## cristobalite-type BPO4 (I-4)
r2SCAN meta-GGA results
K0: 64 GPa
lab value: bulk modulus = 56 GPa (powder, high-pressure X-ray diffraction)

## PtZr3 (I-42m)
r2SCAN meta-GGA results
K0: 128 GPa

## Rb2AuBi (P63/mmc)
r²SCAN+rVV10 results
K0: 19 GPa

## VScO4 (Cmcm)
r2SCAN meta-GGA results
K0: 91 GPa
lab value: VScO4 (zircon, I41/amd): bulk modulus = 178 GPa (300 K, high-pressure powder XRD)

## TmFeNi3B4 (Pmn21)
DFT (PBE) results
K0: 219 GPa

## marcasite-type RuAs2
DFT (PBE) results
K0: 150 GPa

## TiV2Mo3B4 (Amm2)
r2SCAN meta-GGA results
K0: 285 GPa

## Ir3ScB2 (P6/mmm)
DFT (PBE) results
K0: 255 GPa

## Zn2PtLi (Fm-3m)
r2SCAN meta-GGA results
K0: 119 GPa

## Pt7Eu3B2 (R-3m)
DFT (PBE) results
K0: 141 GPa

## Pb9C36ClF17 (P1)
r²SCAN+rVV10 results
K0: 78 GPa

## BeNi4Ge (P4/mmm)
r2SCAN meta-GGA results
K0: 209 GPa

## L11 PtCu (R-3m)
DFT (PBE) results
K0: 198 GPa

## Ru4K3P4 (I4/mmm)
r2SCAN meta-GGA results
K0: 27 GPa

## IrOs (Pmma)
DFT (PBE) results
K0: 376 GPa

## Mn2ReB6 (Cmcm)
DFT (PBE) results
K0: 299 GPa

## Rh2TlSbO6 (R-3)
r²SCAN+rVV10 results
K0: 71 GPa

## Pt8Co2As (P4/mmm)
r2SCAN meta-GGA results
K0: 215 GPa

## CoTh2Si3 (P6/mmm)
r2SCAN meta-GGA results
K0: 131 GPa

## Co13Pr2B4 (P-6m2)
DFT (PBE) results
K0: 186 GPa

## PtNiNb (I4mm)
r2SCAN meta-GGA results
K0: 236 GPa

## Mo2KAsTe (P-6m2)
r²SCAN+rVV10 results
K0: 27 GPa

## NiOs2Ir2 (I4/mmm)
r2SCAN meta-GGA results
K0: 337 GPa

## LiHf2Mo (Fm-3m)
r2SCAN meta-GGA results
K0: 121 GPa